Computed values

Crystal & Symmetry & Case & Functional & Remark & Result & experiment \\
\hline
GdSn & Cmcm, No. 63 & - & r²SCAN & - & bulk modulus 68 GPa & - \\
Ca$_{2}$Pd$_{2}$In & C2/c, No. 15 & - & r²SCAN & - & electrical resistivity due to phonon scattering at 300 K in the direction of highest conductivity (r²SCAN plus any spin-orbit coupling correction) 12.28 uOhm cm & - \\
Nd$_{5}$Co$_{2}$O$_{12}$ & C2/m, No. 12 & gap: HSE06 & Meep, on r2SCAN & - & mask-induced best-focus difference between two pitches 15.7 nm; dense L/S contrast of the mask 99.9 % & - \\
Bi$_{3}$FeO$_{7}$ & P2$_{1}$, No. 4 & - & r2SCAN+U with the gap of HSE06, with independent particles & - & k (film, λ = 365 nm) 0.70; film refractive index at 365 nm 2.62 & - \\
MgS & F$\bar{4}$3m, No. 216 & - & r2SCAN, without spin-orbit coupling, over all directions & - & electron effective mass 0.28 m0 & - \\
monoclinic Cu2GeS3 & Cc & - & r2SCAN with independent particles and HSE06's gap, where absorption reaches 1 per μm & - & absorption onset (α = 1 μm⁻¹) 1.24 eV & - \\
V$_{2}$O$_{5}$ & P4/n, No. 85 & - & HSEsol & without LO-TO splitting & highest Γ-point phonon frequency 1106 1/cm & V2O5 (layered V2O5 (PDF 41-1426), Pmmn): highest zone-centre phonon = 996 cm⁻¹ (powder, operando Raman spectroscopy) \\
AgCuHgGeTe4 & I-4 & (101) surface & r2SCAN+rVV10 & - & surface energy per unit area 0.42 J m-2 & - \\
K$_{2}$PdF$_{5}$ & P4/mmm, No. 123 & - & r²SCAN & - & ΔH$_{f}$ -2.33 eV/atom & - \\
Th$_{2}$PbC & P6$_{3}$/mmc, No. 194 & - & r2SCAN, with independent particles & - & k (film, λ = 193 nm) 1.89; film refractive index at 193 nm 1.39; thickness giving an optical density (OD) of 3 at a wavelength of 193 nm 58 nm & - \\
BaMg$_{2}$Sn$_{2}$(106) surface & P4/nmm, No. 129 & - & r²SCAN & - & WF 3.70 eV & - \\
Ca$_{4}$Ta$_{2}$O$_{9}$ & P$\bar{3}$c1, No. 165 & - & r²SCAN & - & r²SCAN fraction of the positive part of CTE(300 K) compensated by modes with γ$_{i}$ < 0 1 %; mean linear thermal expansion coefficient at 300 K within the full quasi-harmonic approximation (r2SCAN) 8.3 10⁻⁶/K & - \\
CuIn$_{2}$AsTe$_{2}$ & Cc, No. 9 & - & r2SCAN+rVV10 & - & bulk modulus 53 GPa & - \\
Cs$_{2}$HgGeTe$_{4}$ & I$\bar{4}$2m, No. 121 & - & r2SCAN+rVV10 & - & magnetic moment 0.00 μB per atom & - \\
Ca$_{4}$ZrN$_{4}$ & P$\bar{1}$, No. 2 & - & HSE06 & - & ΔH$_{f}$ -1.14 eV/atom & - \\
TlErS2 & R-3m & - & r²SCAN & 4f levels left out & calculated minimum direct energy gap 3.00 eV & - \\
SrRhP & Pnma & - & r2SCAN+rVV10 & - & bulk modulus 51 GPa & - \\
MnGa$_{4}$(411) surface & Im$\bar{3}$m, No. 229 & - & r²SCAN & - & WF 4.18 eV & - \\
GdIr2Si2 & P4/nmm & - & r2SCAN+rVV10 & - & theoretical density 11.96 g/cm3; decomposition energy (negative if stable) 37 meV atom⁻¹; atomization energy per atom 6.94 eV/atom; N(E$_{F}$) 0.41 per eV per atom & - \\
W$_{3}$Mo & Fm$\bar{3}$m, No. 225 & - & the Boltzmann equation for a metal (r2SCAN, scaled by Ziman's formula, with PBEsol's spin-orbit correction) & - & phonon-limited resistivity at 77 K from the Ziman formula (r2SCAN, including any spin-orbit correction) 0.81 uOhm cm & - \\
Hf$_{2}$CuAl$_{3}$ & R$\bar{3}$m, No. 166 & - & vdW-DF-cx & - & theoretical density 8.50 g/cm3; decomposition energy (negative if stable) -22 meV atom⁻¹; N(E$_{F}$) 0.83 per eV per atom & - \\
Sb5S8 & F-43m & - & r2SCAN+rVV10 & - & magnetic moment 0.00 μB per atom & - \\
LuNi$_{2}$B$_{2}$C & I4/mmm, No. 139 & - & r²SCAN & - & mean atomic volume 10.4 A^3/atom & - \\
SrNdCrO$_{4}$ & I4mm, No. 107 & - & HSE06 & 4f moments left out & magnetic moment 0.00 μB per atom & - \\
TbMnO3 & Pnma & - & HSE06 & 4f levels left out & calculated minimum direct energy gap 2.90 eV & smallest direct gap = 1.7 eV (single crystal, 295 K, ellipsometry) \\
Lu$_{3}$Au$_{3}$Sb$_{4}$ & I$\bar{4}$3d, No. 220 & - & r²SCAN & - & magnetic moment 0.00 μB per atom & - \\
Na$_{3}$TeF & Pm$\bar{3}$m, No. 221 & - & r2SCAN+rVV10 & - & theoretical density 3.58 g/cm3; decomposition energy (negative if stable) -13 meV atom⁻¹; atomization energy per atom 3.23 eV/atom & - \\
LiNO3 (lithium nitrate) & R-3c & - & r2SCAN+rVV10 & - & mean atomic volume 9.2 A^3/atom & - \\
Ca$_{3}$Ge$_{9}$B$_{36}$C & R3m, No. 160 & - & r²SCAN & - & shear modulus G 145 GPa; Young's modulus E 334 GPa & - \\
CaSnI$_{4}$ & C2/m, No. 12 & gap: HSE06, wavelength: 248, thickness: 500 & r2SCAN with independent particles and HSE06's gap, where absorption reaches 1 per μm & by direct transitions alone, 0.19 eV above the indirect gap & absorption onset (α = 1 μm⁻¹) 3.18 eV & - \\
Zn$_{2}$HfO$_{4}$ & C2/m, No. 12 & - & Boltzmann equation in r2SCAN & - & Wigner coherence term as a fraction of the total lattice thermal conductivity at 300 K (r2SCAN, Boltzmann transport) 2.03 %; max-to-min anisotropy ratio of the phonon thermal conductivity at 300 K from r²SCAN BTE calculations 2.10; lattice thermal conductivity along the least conductive direction at 300 K (BTE, r2SCAN) 8.01 W m-1 K-1; mean ratio of phonon line width to phonon frequency at 300 K (DFT-BTE, r2SCAN) 2.21 %; average lattice thermal conductivity at 300 K from the Boltzmann transport equation with r2SCAN 12.36 W m-1 K-1 & - \\
MnFe$_{4}$Si$_{3}$ & Amm2, No. 38 & transition: Curie & r²SCAN & - & energy of the spin-disordered state relative to the magnetically ordered state 110 meV per spin; retention of local moment size upon spin disordering 98 %; change in pressure from ordered to disordered local moments 1.3 GPa & - \\